Computed values

sX-LDA predicts that Gd₃ScN in Pm-3m, #221 has a max. atomic spin moment ms of 7.251 μB.
mTASK gives MnAlF₅ in Immm, #71 (under biaxial strain of +0.8% in the (100) plane) a max. atomic spin moment ms of 4.758 μB. When unstrained MnAlF5 (phase not stated) is measured, the ordered moment is 4.05 μB (for Mn, 1.2 K).
MGGAC gives manganese gallium selenide in I-42m, #121 a max. atomic spin moment ms of 4.393 μB. In experiments on MnGa2Se4 (I-4), the ordered moment is 4.8 μB (for Mn, neutron powder diffraction at 4.2 and 3 K).
HSE gives MnSnS4 in P2/m a max. atomic spin moment ms of 3.526 μB.
GGA-PBEsol gives cobalt(II) oxide in P4₂/mmc, #131 (constrained to the CrO lattice) (remark: doubtful) a max. atomic spin moment ms of 1.001 μB. Measurements on unstrained CoO (NaCl type) find an ordered moment of 3.8 μB (for Co, low temperature, type 2 structure, moment 11.5 deg from [001], neutron diffraction).
GGA-PBEsol predicts that MnBeZn₂O₄ in I-42m, #121 (ε = -2.4% along [110], all other strain components zero) has a max. atomic spin moment ms of 3.986 μB, a strain energy Es of 4.551 meV per atom and a uniaxial stress (tension positive) of -5.806 GPa.
r2SCAN+D4 predicts that CuC2N2O2 in P-1 (remark: not the ground state) has a max. atomic spin moment ms of 0.687 μB.
r2SCAN0 gives Au2CrInO4 in C2/m (remark: not the ground state) a max. atomic spin moment ms of 2.939 μB.
rVV10 predicts that MnPtO4 in P-1 has a max. atomic spin moment ms of 2.563 μB.
r2SCAN0 gives BaCo₂F₆ in P-31m, #162 (ε = +2.4% along [11-20], all other strain components zero) a max. atomic spin moment ms of 2.820 μB.
SCAN predicts that MnPtO₃ in R-3, #148 has a max. atomic spin moment ms of 4.421 μB.
HSE gives Rb₂MnSnS₄ in I-42m, #121 a max. atomic spin moment ms of 4.524 μB.
DFT-LDA gives SrFe₂O₆ in P-31m, #162 (constrained to the SrRu₂O₆ lattice) a max. atomic spin moment ms of 2.202 μB.
HSE06+D3(BJ) gives copper metasilicate in Pmma, #51 (under biaxial strain of +1% in the (001) plane) (remark: not the ground state) a max. atomic spin moment ms of 0.779 μB, a strain energy Es of 1.347 meV per atom and an avg. in-plane stress (+ = tension) of 1.919 GPa.
r²SCAN predicts that SrMoF6 in P312 (-0.8% biaxial strain in the (11-20) plane) has a max. atomic spin moment ms of 1.278 μB, a strain energy Es of 0.174 meV per atom and an avg. in-plane stress (+ = tension) of -0.203 GPa.
HSE12s gives AuO2F6 in P-1 (at 1 GPa) a max. atomic spin moment ms of 0.329 μB.